DFT results

We ran hybrid DFT (HSE06) on the Ag-Cd-Sn compound AgCdSn (I4mm, no. 107) (remark: doubtful) and found that its mean Fermi velocity is 10.84 10⁵ m/s. When PdSb2 (Fm-3m) is calculated with optB88-vdW, the lowest optical phonon at the zone centre (negative if imaginary) is 108.9 cm⁻¹. When 4H-SiC is calculated with DFT-PBEsol (remark: without LO-TO splitting), the highest zone-center phonon is 910 cm⁻¹. In experiments on SiC (3-layer polytype, F-43m), the highest zone-centre phonon is 795 cm⁻¹ (Raman). We ran DFT-PBEsol on ordered RbTa0.5Nb0.5S3 (Imm2, no. 44) (remark: doubtful: the cell and its end members may not have kept one structure) and found that its energy of mixing from RbNbS3 and RbTaS3 in the Amm2 structure is 10.30 meV/atom. When Ag2HgSiSTe3 (Cm) is calculated with hybrid DFT (HSE06), the electron effective mass is 0.15 electron masses. We ran SOGGA11 on Ga2AlPAs2 (Cm) and found that its hole mass (harmonic mean over directions) is 0.189 m_e. We ran AM05 on pyrite-type GeN2 (+1.5% isotropic strain within the (001) plane) and found that its lowest optical phonon at the zone centre (negative if imaginary) is 208.6 cm⁻¹, its mean electronic relative permittivity is 7.689 and its long-wavelength refractive index (mean over directions) is 2.773. We ran DFT (LDA) on InTe (R-3m) (remark: doubtful: the gap is so narrow that the bands may be crossed or inverted) and found that its computed band gap is 0.09 eV. In experiments on InTe (tetragonal TlSe-type, I4/mcm), the band gap is 0.4 eV (77 K, scanning tunnelling spectroscopy). We ran DFT-PBEsol on cesium magnesium arsenide (CsMgAs) (P4/nmm, no. 129) and found that its hole mass (harmonic mean over directions) is 0.665 m_e, its shear modulus (Hill average) is 16.57 GPa, its Young's modulus (Hill average) is 39.57 GPa, its elastic constant C11 is 59.18 GPa and its elastic constant C12 is 7.55 GPa. When GeIBr2 (C2/m, no. 12) (at a pressure of 6 GPa) is calculated with HSE06+D3, the computed band gap is 2.77 eV. We ran OFR2 on molybdenum aluminum boride (MoAlB4) (P6/mmm, no. 191) (-2.4% [1-100] uniaxial strain) and found that its volume is 8.5 Å³ per atom. We ran DFT (r2SCAN) on InAlPSb (Pmm2) (at 0.5 GPa) and found that its volume is 27.0 Å³ per atom. We ran DFT (r2SCAN) on Al3As2Sb (P3m1, no. 156) (+1% isotropic strain within the (0001) plane) (remark: without LO-TO splitting) and found that its highest zone-center phonon is 370 cm⁻¹. We ran hybrid DFT (HSE06) on molybdenum indium oxide (MoInO4) (Cmmm, no. 65) and found that its computed band gap is 1.95 eV. We ran evGW0@r2SCAN on NaHgSbSe4 (I-4) (on the lattice of NaHgSbS4) and found that its computed smallest direct gap is 2.375 eV. We ran DFT-PBEsol on TiWGeSi3 (C2, no. 5) and found that its longitudinal speed of sound in a polycrystal is 6.641 km/s, its transverse speed of sound in a polycrystal is 3.979 km/s and its elastic Debye temperature is 544.5 K.